{"formula": "copper lead telluride Cu2PbTe3", "sg": "No. 44", "xc": "HSE06", "atomic volume [Å^3/atom]": 30}
{"formula": "Ca2CN2BrI", "sg": "No. 8", "xc": "LAK", "atomic volume [Å^3/atom]": 24}
{"formula": "intermetallic Nb4Co3Ir", "sg": "No. 139", "case": "-3% [110] uniaxial strain", "xc": "HSE06", "atomic volume [Å^3/atom]": 14}
{"formula": "half-Heusler LiZnSb", "xc": "rVV10", "atomic volume [Å^3/atom]": 22}
{"formula": "intermetallic TiZnAl", "sg": "No. 187", "xc": "optPBE-vdW", "atomic volume [Å^3/atom]": 16}
{"formula": "mercury lead tin telluride HgPbSn2Te4", "sg": "No. 10", "xc": "PET-OMAD-S (machine-learned potential)", "atomic volume [Å^3/atom]": 31}
{"formula": "tin silicide Sn3Si7", "sg": "No. 160", "xc": "MS-B86bl", "atomic volume [Å^3/atom]": 24}
{"formula": "magnesium zinc oxide Mg3ZnO4", "sg": "No. 221", "case": "at 15 GPa", "xc": "LDA", "atomic volume [Å^3/atom]": 9}
{"formula": "indium gallium sulfide InGaS2", "sg": "No. 140", "xc": "vdW-DF-cx", "atomic volume [Å^3/atom]": 22}
{"formula": "rock-salt TiN", "sg": "Fm-3m", "case": "-1.2% biaxial strain in the (111) plane", "xc": "MACE-MPA-0 (machine-learned potential)", "atomic volume [Å^3/atom]": 9, "experiment": "unstrained TiN (Fm-3m): volume = 9.51 Å³/atom (diffraction)"}
{"formula": "In2GaAl2Sb5", "sg": "R3m", "xc": "LDA", "atomic volume [Å^3/atom]": 30}
{"formula": "W2VSi2Ge", "sg": "No. 65", "xc": "PBEsol", "atomic volume [Å^3/atom]": 14}
{"formula": "barium zinc cadmium oxide Ba2ZnCd3O6", "sg": "No. 5", "xc": "MACE-MPA-0 (machine-learned potential)", "atomic volume [Å^3/atom]": 16}
{"formula": "Ti2Co", "sg": "I4/mcm", "xc": "r2SCAN", "atomic volume [Å^3/atom]": 15, "experiment": "Ti2Co (Fd-3m): volume = 12.70 Å³/atom (diffraction)"}
{"formula": "lead strontium oxide Pb3SrO4", "sg": "No. 221", "xc": "SevenNet-l3i5 (machine-learned potential)", "atomic volume [Å^3/atom]": 18}
{"formula": "intermetallic NbAuAl2", "sg": "No. 123", "case": "biaxially strained by -2% in the (100) plane", "xc": "r2SCAN+SOC", "atomic volume [Å^3/atom]": 16}
{"formula": "Zn2SbBr", "sg": "P-4m2", "xc": "r2SCAN", "atomic volume [Å^3/atom]": 28}
{"formula": "CaSeO4", "sg": "No. 141", "xc": "r2SCAN+rVV10", "atomic volume [Å^3/atom]": 14}
{"formula": "intermetallic ZrTiAu", "sg": "No. 74", "xc": "PBEsol", "atomic volume [Å^3/atom]": 18}
{"formula": "zirconium niobium nitride ZrNb5N6", "sg": "No. 155", "xc": "r2SCAN", "atomic volume [Å^3/atom]": 11}
{"formula": "calcium iridium copper nitride Ca2IrCuN2", "sg": "No. 47", "xc": "PBEsol", "atomic volume [Å^3/atom]": 16}
{"formula": "thallium silver rhodium hydride Tl2AgRhH6", "sg": "No. 164", "xc": "r2SCAN", "atomic volume [Å^3/atom]": 14}
{"formula": "Sb3AlN3P", "sg": "P3m1", "xc": "r2SCAN", "atomic volume [Å^3/atom]": 19}
{"formula": "intermetallic Ni7Cu", "sg": "No. 225", "xc": "r2SCAN+rVV10", "atomic volume [Å^3/atom]": 10}